B1 yttrium mononitride, under biaxial strain of -1.5% in the (111) plane by revTPSS => volume per atom 14.3 Å^3/atom [experiment: unstrained YN (Fm-3m): volume = 14.50 Å³/atom (diffraction)]
Cu3Pb (space group I4/mmm) by DFT (PBEsol) => volume per atom 14.8 Å^3/atom
BaB₂O₃F₂ (space group P31m) by rev-vdW-DF2 => volume per atom 10.9 Å^3/atom
Ba₂LaNbO₆ (space group C2/m) by DFT (PBEsol) => volume per atom 15.8 Å^3/atom [experiment: volume = 16.10 Å³/atom (diffraction)]
BaCu₂S₂ (space group I4/mmm), [110] axis strained uniaxially by +0.75% by vdW-DF-cx => volume per atom 18.9 Å^3/atom [experiment: unstrained BaCu2S2 (Pnma): volume = 19.51 Å³/atom (diffraction)]
Sc₃Ag₂Hg (space group P4/mmm) by PET-OMat-S (machine-learned potential) => volume per atom 20.9 Å^3/atom
SiP₄Se₇ (space group P-3m1) by optB88-vdW => volume per atom 21.7 Å^3/atom
Ge3Sn6C (space group R3m) by GFN1-xTB (tight binding) => volume per atom 25.9 Å^3/atom
Cs₂InH₄F (space group P4/mmm) by SevenNet-0 (machine-learned potential) => volume per atom 23.7 Å^3/atom
AlGa₃PAs₂Sb (space group P1) by DFT (PBEsol) => volume per atom 23.5 Å^3/atom
Pb₂SnHg₂Te₅ (space group R3m) by r2SCAN meta-GGA => volume per atom 31.7 Å^3/atom
Ru2PdNi3GeSi2 (space group Ama2), at 1.5 GPa by r2SCAN meta-GGA => volume per atom 12.3 Å^3/atom
C₂F₆Hg₂O₆Se₂ (space group P-1), P = 1.5 GPa by HSE06+D3 => volume per atom 14.8 Å^3/atom
SrNbPO₂ (space group P4/mmm) by r2SCAN meta-GGA => volume per atom 16.6 Å^3/atom
TaIr2Co (space group Ama2) by DFT (PBEsol) => volume per atom 13.8 Å^3/atom
La₂Pd₂Ag (space group Cmmm), under biaxial strain of -3% in the (001) plane by r2SCAN meta-GGA => volume per atom 23.8 Å^3/atom
CoSe₂ (cobalt diselenide) (space group C2/m), P = 6 GPa by r²SCAN+rVV10 => volume per atom 16.1 Å^3/atom [experiment: CoSe2 (Pa-3) at ambient pressure: volume = 16.76 Å³/atom (diffraction)]
Cd₂Pb₃S₃Se₂ (space group R-3m) by r²SCAN+SOC => volume per atom 24.9 Å^3/atom
C₇H₇NO₃Te (space group P-1) by r²SCAN+rVV10 => volume per atom 10.5 Å^3/atom
Cs₂Rb₂Au₂PAs (space group Pm) by PET-OMat-S (machine-learned potential) => volume per atom 36.2 Å^3/atom
Au₂SnBi (space group P3m1) by r2SCAN meta-GGA => volume per atom 24.5 Å^3/atom
Hf₂Ir₃Ni₃ (space group Pmmm) by DFT (PBEsol) => volume per atom 13.9 Å^3/atom
ZnScPdNi (space group F-43m) by r2SCAN meta-GGA => volume per atom 14.7 Å^3/atom
MgZn3Se4 (space group P3m1) by DFT (PBEsol) => volume per atom 23.3 Å^3/atom